Simulation summary

| Compound | Symmetry | Case | Method | Remark | Result | experimental value |
|---|---|---|---|---|---|---|
| indium(II) selenide | - | 2D form | PBE | - | ionization energy 5.9 eV | - |
| SrTi2SnO6 | P4/mmm | - | HSE06 | - | calculated smallest direct gap 2.662 eV | - |
| Pb$_{4}$Nb$_{2}$O$_{9}$ | #164 | - | PBE | - | lattice constant a 5.884 Å; lattice constant c 8.210 Å; density 7.815 g/cm³; mean distance to the nearest neighbour 2.133 Å | - |
| La$_{4}$Zr$_{3}$O$_{12}$ | #148 | +3% [11$\bar{2}$0]/[0001] shear strain | PBEsol | - | hole mass (harmonic mean over directions) 1.087 m_e; energy relative to the unstrained cell 2.950 meV/atom; shear stress 2.336 GPa | - |
| SnOS | #198 | - | PBEsol | - | density 5.893 g/cm³; mean distance to the nearest neighbour 2.296 Å; lattice constant a 5.728 Å; mean distance from the Sn site to its 3 nearest neighbours 2.116 Å | SnOS (phase not stated): density = 5.31 g/cm³ (experimental, not X-ray) |
| MoCrS$_{4}$ | #187 | - | r2SCAN+rVV10 | without LO-TO splitting | top optical phonon 503 cm-1 | - |
| MgAg$_{2}$ | #194 | - | r2SCAN | doubtful: the k-mesh, or the interpolation on it, may be too coarse | density of states within about 0.4 eV of the Fermi level 0.357 states/eV per atom | - |
| ordered Hf$_{0.5}$Ti$_{0.5}$O$_{2}$ | #119 | at p = 2.5 GPa | PBEsol | - | lattice constant a 3.868 Å; lattice constant c 9.949 Å; density 6.479 g/cm³; mean distance to the nearest neighbour 1.970 Å; shortest distance from Hf to its first shell of neighbours 2.004 Å; longest distance from Hf to its first shell of neighbours 2.127 Å | Hf0.5Ti0.5O2 (Pbcn) at ambient pressure: density = 7.21 g/cm³ |
| CaMgCl$_{4}$ | #12 | under uniaxial strain of +2% in the [010] direction, other dimensions fixed | PBE+D3(BJ) | - | lowest optical phonon at the zone centre (negative if imaginary) 80.45 cm⁻¹ | - |
| ordered Sn$_{0.25}$Si$_{0.75}$C | #215 | uniaxial [111] strain of -0.8% | GFN1-xTB (tight binding) | - | mean electron mass 0.52 m_e | - |
| RbGdTa$_{2}$O$_{7}$ | #123 | - | PBE+U | - | largest spin moment on one atom 6.840 μB | - |
| SbAlSe$_{2}$Te | - | 2D form, with the lattice vectors of SbGaSe$_{2}$Te | r2SCAN+D3(BJ) | doubtful | work function 5.5 eV | - |
| ordered Si$_{0.5}$Sn$_{0.5}$ | #38 | - | LDA | - | calculated band gap 0.0 eV | - |
| trilithium arsenide | #225 | - | SevenNet-0 (machine-learned potential) | - | volume 14 Å³/atom | Li3As (P63/mmc): volume = 16.27 Å³/atom (diffraction) |
| ordered NbMoS$_{0.5}$Se$_{3.5}$ | #156 | ε$_{biax}$ = -1% in the (0001) plane | PBE+D3(BJ) | - | calculated band gap 0.0 eV | - |
| sodium tetrachlorobismuthate | - | 2D form | r2SCAN | - | calculated band gap 3.2 eV | - |
| AuBiAsBr | #160 | under uniaxial strain of +1.6% in the [1$\bar{1}$00] direction, other dimensions fixed | PBE+D3(BJ) | - | mean distance to the nearest neighbour 2.824 Å; shortest distance from Bi to its first shell of neighbours 2.945 Å; longest distance from Bi to its first shell of neighbours 3.311 Å | - |
| AgCu$_{3}$Ni$_{2}$Sn$_{2}$ | #38 | +3% (010) biaxial strain, out-of-plane dimension fixed | LDA | - | calculated band gap 0.0 eV | - |
| Ce$_{2}$ZrO$_{6}$ | #71 | ε$_{biax}$ = +1.5% in the (100) plane | PBE | - | longest distance from Ce to its first shell of neighbours 2.407 Å; strain normal to the (100) plane -1.390 % | - |
| CSi$_{7}$ | #38 | uniaxial [010] strain of +1% | PBEsol | - | longest distance from C to its first shell of neighbours 2.112 Å; mean transverse strain -0.276 % | - |
| Ga$_{2}$Se$_{2}$Te | - | 2D form, with the lattice vectors of Sb$_{2}$Se$_{2}$Te | PBE | - | mean distance to the nearest neighbour 2.745 Å; height between the outermost atoms 5.932 Å; mean distance from the Ga site to its 6 nearest neighbours 2.826 Å | - |
| ordered CdS$_{0.25}$Se$_{0.75}$ | #8 | uniaxial [010] strain of +1% | Stillinger-Weber (force field) | - | volume 27 Å³/atom | - |
| ordered InP$_{0.5}$As$_{0.5}$ | #216 | - | PBE+rVV10L | doubtful: it includes the strain energy of another functional's geometry | energy of formation -0.2 eV/atom | - |
| tungsten triselenide | #191 | - | PET-MAD-S 1.6 (machine-learned potential) | - | elastic constant C44 6.49 GPa | - |